Computed values

Hf8Os7Re [Pm-3m, No. 221] by r²SCAN → ρ_calc 17.87 g cm⁻³, formation energy with respect to competing phases -2 meV per atom, cohesion energy 7.94 eV atom⁻¹, DOS at E_F 0.16 per eV per atom
Mn5GeO12 [Cmmm] by HSE → magnetization M 0.2 μB per atom
Ge2O4Sc4Te [C2/c, No. 15], treated as non-magnetic by r²SCAN → cell volume per atom 16 Å³ per atom
Rh2Sb(111) surface [Fm-3m, No. 225] by r²SCAN → vacuum work function 4.7 eV
AsCd2P [P21/c, No. 14] by r²SCAN+rVV10 → cell volume per atom 22 Å³ per atom
GeInSe [R-3m, No. 166] by Boltzmann equation in r²SCAN+rVV10 → Wigner coherence term as a fraction of the total lattice thermal conductivity at room temperature (r2SCAN, Boltzmann transport) 0.37 %, κ_L,max/κ_L,min (r2SCAN+vdW, 300 K) 8.4, smallest principal value of the lattice thermal conductivity tensor at room temperature from the Boltzmann transport equation with r²SCAN 1.93 W/m·K, mean relative phonon linewidth at room temperature (dispersion-corrected r2SCAN) 0.6 %
As2GaGe2LiSi5(001) surface [P21/m, No. 11] by r²SCAN+rVV10 → γ_surf 0.4 J m-2
BaCdGeS4 [Ama2, No. 40] by r²SCAN+rVV10 → maximum electromechanical coupling coefficient k_t² 1.5 %, maximum longitudinal piezoelectric strain coefficient 5.0 pC/N, largest e_33 over all crystal orientations 0.30 C/m², highest e31,f of a substrate-clamped film 0.24 C/m², maximum longitudinal piezoelectric voltage coefficient 58.8 mV m/N, highest thin-film figure of merit for energy harvesting (e31,f²/ε) 0.8 GPa
LuMgZn2(111) surface [Fm-3m, No. 225] by r²SCAN → vacuum work function 3.9 eV
Ag2Cs2Cu2TaTe8V [P21, No. 4] by r²SCAN+rVV10 → Debye sound velocity 1.40 km s⁻¹, longitudinal sound velocity along the fastest direction 2.72 km s⁻¹, lowest elastic wave velocity along any direction 0.88 km s⁻¹, polycrystalline specific acoustic impedance ρv_L 13.7 MRayl, amorphous limit of the lattice thermal conductivity at room temperature from the Cahill model 0.26 W/m·K
MgSe4Zn(001) surface [P21/c, No. 14] by r²SCAN+rVV10 → γ_surf 0.5 J m-2
GeI5La4(401) surface [C2/m, No. 12] by r²SCAN+rVV10 → γ_surf 0.3 J m-2
NiO3Ra [Pnma, No. 62] by r²SCAN+U → calculated energy band gap 0.2 eV
AsCdIn3Se4 [C2221, No. 20] by r²SCAN+rVV10 → shear modulus of elasticity 18 GPa, Young modulus 47 GPa
HfO8W2 [C2/c, No. 15] by r²SCAN → shear modulus of elasticity 37 GPa, Young modulus 91 GPa
Fe3Ir3Rh2 [P4/mmm, No. 123] by r²SCAN → largest atom-resolved magnetic moment 3.28 Bohr magnetons, spontaneous magnetization 0.00 T, modulus of the electron spin polarization P(E_F) 0.00 %, lowest energy among non-FM spin configurations, referenced to FM -84 meV per magnetic atom
A15 SiW3(221) surface [Pm-3n, No. 223] by r²SCAN → vacuum work function 4.3 eV
K2O7W2 [P21/c, No. 14] by r²SCANh, of the electrons alone, at long wavelengths → n_max − n_min 0.232, index of refraction 1.904
As5Ga5Se4Si2 [C2, No. 5] by r²SCAN+rVV10 → E_form -0.4 eV atom⁻¹
CuAuAs2Te2 [P21/c] by r²SCAN+rVV10 → E_form 0.0 eV atom⁻¹
zinc-blende CdO by HSE → cell volume per atom 16 Å³ per atom [lab value: CdO (Fm-3m): volume = 12.94 Å³/atom (diffraction)]
B3BiC3LuPdSc [R3, No. 146] by r²SCAN → E_form -0.5 eV atom⁻¹
TaOCl3 [P21/m] by r²SCAN+rVV10 → magnetization M 0.0 μB per atom
AgGaTe4Zn2 [I-42m, No. 121], temperature: 900, bands: hse06, carriers: electrons, doping: 19 by phonons at Γ and the response to a field (r²SCAN+rVV10) → total (electronic + ionic) dielectric constant passed to AMSET 11.1, effective polar phonon energy 24 meV
C2GaHf4In [R3m, No. 160] by r²SCAN → E_form -0.7 eV atom⁻¹
CaNiCuP2 [I-4m2] by r²SCAN → 300 K resistivity of 8-nm-wide square nanowires calculated with the r²SCAN functional 31.7 μΩ·cm
O5V2 [Cc, No. 9] by r²SCAN+D4 → E_form -2.5 eV atom⁻¹ [lab value: O5V2 (Pmmn): formation enthalpy = -373 kcal/mol (298 K)]
MoRu2Ti(111) surface [Fm-3m, No. 225] by GGA-PBEsol → vacuum work function 4.0 eV
BaIr2B2 [I4/mmm] by r²SCAN, for the best-conducting or the mean polarisation (remark: above a zero of ε1 at 1.08 eV that is too damped to count) → lowest plasmon energy for the electric field along the most conductive direction or averaged over directions 12.37 eV
Ag2Ga2S3Te [C2, No. 5] by derived from AMSET without the carriers' screening of phonons (r²SCAN's bands fitted to HSE06's, with spin-orbit coupling), and from the phonons' Boltzmann equation (r²SCAN) → n-type zT_max at 600 K with κ_lat extrapolated from 300 K 0.58
GeSiTe3 [P-3, No. 147] by r²SCAN+rVV10 → E_form 0.0 eV atom⁻¹
Ba4N12P6S [I-43m, No. 217], wavelength: 248, thickness: 2000, diameter: 50, bias: 3, gap: HSE06, bands: semilocal by HSE06, with r²SCAN's spin-orbit correction → calculated photodiode band gap 4.76 eV